Simulation summary

## ordered AlP0.5As0.5 (space group R3m), +1% isotropic strain within the (0001) plane
DFT-LDA results
calculated energy band gap: 1.4 eV

## Nb2ZrMoO8 (space group Pmm2), uniaxial strain ∥ [010]: +3%, transverse dimensions constant
DFT (PBEsol) results
calculated energy band gap: 0.0 eV

## Cu2PbSnS5 (space group P3m1), at 1 GPa
rSCAN results
calculated energy band gap: 0.0 eV

## InGaAlSb3 (space group Imm2)
HSE06@PBE results
calculated energy band gap: 0.9 eV

## gamma-GeTe (space group Pnma)
DFT (PBEsol) results
calculated energy band gap: 0.0 eV
lab value: GeTe (R3m): optical gap 0.8 eV (crystalline, approximate absorption edge, probably Burstein-shifted above the true gap)

## ordered W0.5Mo0.5S2 (space group Cm)
HSE06@PBE results
calculated energy band gap: 1.5 eV
lab value: W0.5Mo0.5S2 (alloy, P63/mmc): band gap 1.4 eV (photoluminescence at ambient conditions)

## Zr3Ga2 (space group P4/mbm), under +1.5% shear between [100] and [001]
DFT (PBEsol) results
calculated energy band gap: 0.0 eV

## monoclinic LiYO2, -2.4% isotropic strain within the (001) plane
DFT (PBE) results
calculated energy band gap: 4.3 eV

## cubic perovskite SrHfO3
GW (G₀W₀@PBE) results
calculated energy band gap: 5.5 eV
lab value: band gap 6.1 eV (cubic perovskite)

## TiGeO4 (space group P-4m2), at 8 GPa
HSE06 hybrid DFT results
calculated energy band gap: 3.6 eV

## ordered In0.5Al0.5N (space group R3m), at 8 GPa
PBE0@PBE results
calculated energy band gap: 2.7 eV
lab value: In0.5Al0.5N (alloy, wurtzite, P63mc): optical gap 2.56 eV (film, sputtered on sapphire, degenerate n-type 10^20-10^21 cm-3, Burstein-Moss shifted)

## KLiH2O2 (space group C2)
PBEsol+D3(BJ) results
remark: doubtful: it relaxed to a cell whose proportions differ from the given one's by over 8%
calculated energy band gap: 3.6 eV

## CdS (space group F-43m), keeping the CdSe lattice
DFT-LDA results
calculated energy band gap: 0.8 eV
lab value: unstrained CdS (hexagonal): band gap 2.5 eV (direct, bulk)

## Ca2NiWO6 (space group I4/m), on the lattice of Sr2NiWO6
r2SCAN meta-GGA results
calculated energy band gap: 2.0 eV

## Mo3S4Se2 (space group P3m1)
rev-vdW-DF2 results
calculated energy band gap: 0.0 eV

## CdZn2S2Se (space group Imm2), keeping the MgZn2S2Se lattice
HSE06@PBE results
calculated energy band gap: 2.3 eV